DFT results

* Ni (Im-3m): DFT (PBEsol) density of states within about 0.2 eV of the Fermi level 1.797 states/eV per atom, mean Fermi velocity 2.512 10⁵ m/s, spin polarisation near the Fermi level -60.01 %, largest spin moment on one atom 0.540 μB; vs observed: Ni (Fm-3m): ordered moment = 0.6 μB (for Ni, reduced to saturation at 0 K)
* AsBaFMgO4 (C2/c): DFT (PBEsol) (remark: doubtful) hole mass (harmonic mean over directions) 2.470 m_e
* CaF6In (Fm-3m), under biaxial strain of +1.5% in the (001) plane: MACE-MPA-0 (machine-learned potential) volume 22.8 Å³ per atom
* Ni2O6SnZr (R3), ↑↓↑↓ spin stacking of (0001) planes: HSE06 hybrid DFT magnetic moment 0.00 μB per atom
* C6H14S5 (C2), pressure: 3 GPa: rev-vdW-DF2 calculated smallest direct gap 3.592 eV
* C10H20MgO12 (P-1), pressure: 1.5 GPa: r2SCAN+D3(BJ) longest distance from H to its first shell of neighbours 1.094 Å, change in volume -5.856 %
* GaRh3 (Fm-3m): WC calculated band gap 0.00 eV
* C2N4Si (Pn-3m): mBJ (remark: doubtful) hole mass (harmonic mean over directions) 1.346 m_e
* AgBiCa (P63mc): r2SCAN+SOC volume 26.6 Å³ per atom
* Al3Bi2P3S3 (Pmm2): r2SCAN meta-GGA formation energy -0.43 eV per atom
* C16H20Te2 (P-1): r2SCAN+rVV10 hole mass (harmonic mean over directions) 2.837 m_e
* FeSi2 (I4/mmm): optB88-vdW magnetic moment 0.22 μB per atom
* Al4SiGeS10 (P1): r2SCAN meta-GGA formation energy -0.90 eV per atom
* F6FeGaRb (P312), +1.2% [0001]/[1-100] shear strain: HSE06 hybrid DFT (remark: doubtful: the cells may differ in a second way, such as a distortion that only some of them made, so their differences needn't come from the stated change) energy relative to the unstrained cell 0.038 meV/atom
* BrCl2Cu4I (I-4): GFN1-xTB (tight binding) electron effective mass 0.31 electron masses
* FePd3Pt4 (P4/mmm): r2SCAN meta-GGA transverse speed of sound in a polycrystal 2.090 km/s, elastic Debye temperature 285.1 K